Formula, Symmetry, Case, Functional, Remark, Result, measured
Cr2MgO4, Fd-3m, temperature: 300, r²SCAN, without scattering by spins, "maximum directional lattice thermal conductivity at 300 K from the Boltzmann transport equation with r2SCAN 54.72 W/(m·K); r2SCAN-BTE orientationally averaged lattice thermal conductivity at 300 K in the isotopically pure limit 55.71 W/(m·K); κL along a at 300 K (BTE, r2SCAN) 54.72 W/(m·K); κph(300 K) parallel to b from the Peierls–Boltzmann equation at the r²SCAN level 54.72 W/(m·K); phonon thermal conductivity along the c axis at 300 K from r2SCAN Boltzmann transport calculations 54.72 W/(m·K)", -
MgAs2Cl2, R-3m, -, HSE06+D3, -, ΔEf -1.23 eV atom⁻¹, -
BiFe2LaO6, R3, (02-21) face, r²SCAN+U, -, surface formation energy 1.12 J m⁻², -
Ni3O8Zn2, P4_332, -, r²SCAN+U, -, volume per atom 10.0 Å³/atom, -
AlAuCuGaTe4, I-4, "temperature: 900, bands: hse06, carriers: holes, doping: 19", "AMSET without the carriers' screening of phonons (r²SCAN's bands fitted to HSE06's, with spin-orbit coupling)", -, "p-type Seebeck coefficient S (10¹⁹ cm⁻³, 900 K, AMSET) 415 uV/K; AMSET-calculated p-type power factor maximized over carrier concentration at 900 K 27.3 μW/(cm K²); maximum p-type power factor along the best axis at 900 K from AMSET 27.4 μW/(cm K²); p-type power factor anisotropy at 900 K (AMSET, best-axis peak over worst-axis value at the same doping) 1.0; dimensionless figure of merit at 900 K, optimized over hole concentration, for an assumed phonon thermal conductivity 1.25", -
CuP2, P2_1/c, temperature: 300, r²SCAN, -, "maximum directional lattice thermal conductivity at 300 K from the Boltzmann transport equation with r2SCAN 3.42 W/(m·K); r2SCAN-BTE orientationally averaged lattice thermal conductivity at 300 K in the isotopically pure limit 2.86 W/(m·K); fractional four-phonon contribution to the inverse lifetime of heat-carrying phonons at 300 K from Boltzmann transport theory at the r2SCAN level 21.0 %; thermal-conductivity-weighted median phonon mean free path at 300 K from r2SCAN BTE calculations 58.8 nm; κL along a at 300 K (BTE, r2SCAN) 3.22 W/(m·K); κph(300 K) parallel to b from the Peierls–Boltzmann equation at the r²SCAN level 2.59 W/(m·K)", "thermal conductivity 4.66 W/(m K) (single crystal, in the basal plane, 300 K, less the electrons' part, steady-state comparative method)"
MoN4V3, Fmm2, (111) face, r²SCAN, -, surface formation energy 2.92 J m⁻², -
RuCd2Sb, P42/mnm, (101) surface, r²SCAN, -, surface formation energy 0.94 J m⁻², -
Nb3N4, Pm-3m, -, "r²SCAN, for the best-conducting or the mean polarisation", -, energy of the lowest-lying plasmon mode for the most conducting or the mean polarization 1.69 eV, -
monoclinic BaBiO3, C2/m, "temperature: 900, bands: hse06, carriers: holes, doping: 19", r²SCAN's bands fitted to HSE06's (with spin-orbit coupling), -, HSE06+SOC band gap of the bands used 0.59 eV, -
Ga3Ge4Rh3, Im-3m, (321) face, r²SCAN, -, surface formation energy 1.30 J m⁻², -
Au3HP4Si4, P6_3mc, -, "r²SCAN with the gap of HSE06, with independent particles", -, "k_film(248 nm) 2.76; n (film, λ = 248 nm) 3.29", -
Ca3OSi, Pnma, (120) face, r²SCAN, -, surface formation energy 1.01 J m⁻², -
O5Sc2Zn2, R3m, -, r²SCAN, -, computed min. direct gap 3.08 eV, -
WC-type BRu, -, -, r²SCAN, -, ρ_calc 9.24 g/cm³; formation energy with respect to competing phases -58 meV/atom; cohesive energy per atom 6.60 eV atom⁻¹; DOS at the Fermi level 0.25 per eV per atom, -
Ca2NbO6Ti, P2_1/c, element: Nb, "r²SCAN, initial state alone", -, mean initial-state Nb 3d5/2 core-level binding energy 205.62 eV; span of 3d5/2 core-level energies over all niobium sites without final-state effects 0.00 eV, -